DFT results

PBEsol run on wolframite-type MgMoO4, at 4 GPa finished: lowest optical phonon at the zone centre (negative if imaginary) = 119.9 cm⁻¹, mean electronic relative permittivity = 4.922, long-wavelength refractive index (mean over directions) = 2.219; vs experiment: MgMoO4 (C2/m) at ambient pressure: refractive index = 1.82 (powder, at 589 nm, least principal value, grain immersion in white light)
LDA run on barium zinc oxide (BaZn2O3) (#71) finished: hole mass (harmonic mean over directions) = 0.887 m_e
r²SCAN+SOC run on ScAu4Sn intermetallic (#216) finished: density of states within about 0.4 eV of the Fermi level = 0.532 states/eV per atom
r2SCAN run on indium gallium arsenide (InGa2As3) (#20) finished: lattice constant a = 5.826 Å, lattice constant b = 17.40 Å, lattice constant c = 5.811 Å, density = 5.402 g/cm³, mean distance to the nearest neighbour = 2.488 Å
vdW-DF-cx run on manganese nitride (Mn2N) (#194) finished: density of states within about 0.2 eV of the Fermi level = 0.872 states/eV per atom
optB88-vdW run on Sc3Hf2AlRh6 intermetallic (#71) finished: calculated band gap = 0.00 eV
SevenNet-l3i5 (machine-learned potential) run on ScInGaAl intermetallic (#47) finished: bulk modulus = 67 GPa
SCAN+rVV10 run on ScAsSe3 (#11) (remark: doubtful: it includes the strain energy of another functional's geometry) finished: formation energy = -0.99 eV/atom
PET-OMAD-S (machine-learned potential) run on Si3GeC4 (#215) finished: volume = 10.7 Å³/atom
HSE12 run on yttrium zirconium arsenide (YZrAs2) (#12) finished: density of states within about 0.4 eV of the Fermi level = 0.329 states/eV per atom
MACE-MPA-0 (machine-learned potential) run on hafnium chromium nitride (HfCr2N) (#129), on the lattice of HfV2N (remark: without LO-TO splitting) finished: highest zone-center phonon frequency = 507 cm-1
DD-r²SCANH run on zinc gallium selenide (Zn3Ga2Se6) (#146), +2% uniaxial strain along [0001] finished: calculated band gap = 2.59 eV
PBEsol run on rubidium cadmium oxide (Rb2CdO2) (#139) finished: volume = 24.0 Å³/atom
r2SCAN run on PbGe12Si3 (#156) finished: lowest optical phonon at the zone centre (negative if imaginary) = 25.94 cm⁻¹
HSEsol run on AgAsCO (#11) finished: calculated band gap = 1.95 eV
HSE06 run on CdSiN2 (#122), +2.4% biaxial strain in the (001) plane (remark: without LO-TO splitting) finished: highest zone-center phonon frequency = 916 cm-1
PBEsol run on zirconium antimonide (Zr3Sb) (#59) finished: formation energy = -0.44 eV/atom
r2SCAN run on Hf3SnC (Pm-3m) finished: density = 12.13 g/cm³, mean distance to the nearest neighbour = 2.437 Å, lattice constant a = 4.501 Å, mean distance from the Hf site to its 2 nearest neighbours = 2.251 Å
rVV10 run on AlSeCl7 (P1), at 4 GPa finished: volume = 22.6 Å³/atom; vs experiment: AlSeCl7 (P1) at ambient pressure: volume = 28.02 Å³/atom (diffraction)
r2SCAN run on zinc sulfide (ZnS) (#156) finished: lowest optical phonon at the zone centre (negative if imaginary) = 33.87 cm⁻¹, mean lattice thermal conductivity at 300 K = 27.86 W/(m K), lattice thermal conductivity across the c axis at 300 K = 29.53 W/(m K), lattice thermal conductivity along the c axis at 300 K = 24.53 W/(m K), mean lattice thermal conductivity at 300 K with a single isotope of each element = 30.27 W/(m K); vs experiment: ZnS (cubic, F-43m): thermal conductivity = 27 W/(m K) (single crystal, undoped); ZnS (sphalerite, F-43m): thermal conductivity = 26.6 W/(m K) (single crystal, 273 K); ZnS (wurtzite, P63mc): thermal conductivity = 27 W/(m K) (in the basal plane)
SevenNet-l3i5 (machine-learned potential) run on tantalum titanium germanide (TaTiGe) (#139) (remark: without LO-TO splitting) finished: highest zone-center phonon frequency = 304 cm-1
r2SCAN run on Ca2Au2PSb (#156), at 4 GPa finished: lattice constant a = 4.430 Å, lattice constant c = 7.688 Å, density = 7.966 g/cm³, mean distance to the nearest neighbour = 2.747 Å, shortest distance from P to its first shell of neighbours = 2.567 Å, longest distance from P to its first shell of neighbours = 2.567 Å
PET-OMat-S (machine-learned potential) run on lanthanum nickel zinc boride (La2NiZnB) (#123) finished: highest zone-centre vibration of the computed cell = 713.0 cm⁻¹
PBEsol+DMFT run on iron tin silicide (Fe2SnSi) (#71) finished: largest lasting moment of a d shell in the paramagnet = 0.266 μB, largest instantaneous moment of a d shell = 1.661 μB, mass enhancement of the quasiparticles = 1.557